First-principles data

Q: What does r2SCAN+rVV10 give for monoclinic La₂SiN₂S₂ (space group P2₁/c)?
A: The magnetic moment is 0.00 Bohr magnetons per atom.

Q: What does r2SCAN+rVV10 give for trigonal Mn₄HTe₂Br₃ (space group P3m1) (remark: the magnetic order is undecided)?
A: The magnetic moment is 0.00 Bohr magnetons per atom.

Task: estimate the r2SCAN+rVV10 result for orthorhombic KNaMn₄As₂Te₂ (space group Amm2).
Answer: magnetic moment 0.00 Bohr magnetons per atom

Q: What does r2SCAN+rVV10 give for tetragonal Pd₂S (space group I4₁/amd)?
A: The magnetic moment is 0.00 Bohr magnetons per atom.

Q: What does r²SCAN give for monoclinic InZr₂SiN₅ (space group P2₁/m)?
A: The magnetic moment is 0.00 Bohr magnetons per atom.

Task: estimate the r2SCAN+rVV10 result for triclinic SbICl₂ (space group P1̄).
Answer: magnetic moment 0.00 Bohr magnetons per atom

Q: What does r2SCAN+rVV10 give for Ni2Au2Se5 (space group R-3m)?
A: The magnetic moment is 0.00 Bohr magnetons per atom.

Q: What does r²SCAN give for monoclinic Ag₂NbO₃ (space group C2/m)?
A: The magnetic moment is 0.00 Bohr magnetons per atom.

Task: estimate the HSE06 result for Mg3Fe9O15N (space group R3m).
Answer: magnetic moment 0.89 Bohr magnetons per atom

Task: estimate the r²SCAN result for monoclinic La₂NbAg (space group P2₁/c).
Answer: magnetic moment 0.03 Bohr magnetons per atom

Q: What does r²SCAN give for Ba2CuTaTe5 (space group P21/c)?
A: The magnetic moment is 0.00 Bohr magnetons per atom.

Task: estimate the r²SCAN result for rhombohedral Fe₆TeO₁₂ (space group R3̄).
Answer: magnetic moment 0.00 Bohr magnetons per atom

Q: What does r2SCAN+rVV10 give for orthorhombic BaNiS₂ (space group Cmcm)?
A: The magnetic moment is 0.00 Bohr magnetons per atom.

Q: What does r²SCAN give for monoclinic Sc₂CrMoN₅ (space group P2/m) (remark: the magnetic order is undecided)?
A: The magnetic moment is 0.00 Bohr magnetons per atom.

Q: What does r²SCAN give for hexagonal WRe₆C₃N (space group P6₃mc)?
A: The magnetic moment is 0.00 Bohr magnetons per atom.

Q: What does r2SCAN+rVV10 give for monoclinic Zn₃Sb₂P₄ (space group P2₁)?
A: The magnetic moment is 0.00 Bohr magnetons per atom.

Task: estimate the r²SCAN result for MnCo3 (space group P63/mmc).
Answer: magnetic moment 2.19 Bohr magnetons per atom
Measurements on Co0.75Mn0.25 (alloy, Fm-3m) find a saturation moment per atom of 0.5 μB (magnetisation).

Task: estimate the r²SCAN result for monoclinic SrRu₂SiBi₂ (space group Cm).
Answer: magnetic moment 0.00 Bohr magnetons per atom

Task: estimate the r2SCAN+rVV10 result for orthorhombic MgTeO₃ (space group Pbca).
Answer: magnetic moment 0.00 Bohr magnetons per atom

Q: What does rev-vdW-DF2 give for B9C3F15 (space group R-3)?
A: The magnetic moment is 0.00 Bohr magnetons per atom.

Task: estimate the r2SCAN+U+rVV10 result for monoclinic Ni₂PdSnO₅ (space group C2/c).
Answer: magnetic moment 0.00 Bohr magnetons per atom

Q: What does r²SCAN give for trigonal ReCoCu₂AuGe (space group P3m1)?
A: The magnetic moment is 0.46 Bohr magnetons per atom.

Task: estimate the r2SCAN+rVV10 result for monoclinic TiAuZnSb (space group Cm) (remark: the magnetic order is undecided).
Answer: magnetic moment 0.00 Bohr magnetons per atom

Q: What does r²SCAN give for TlAuS2 (space group Cmcm)?
A: The magnetic moment is 0.00 Bohr magnetons per atom.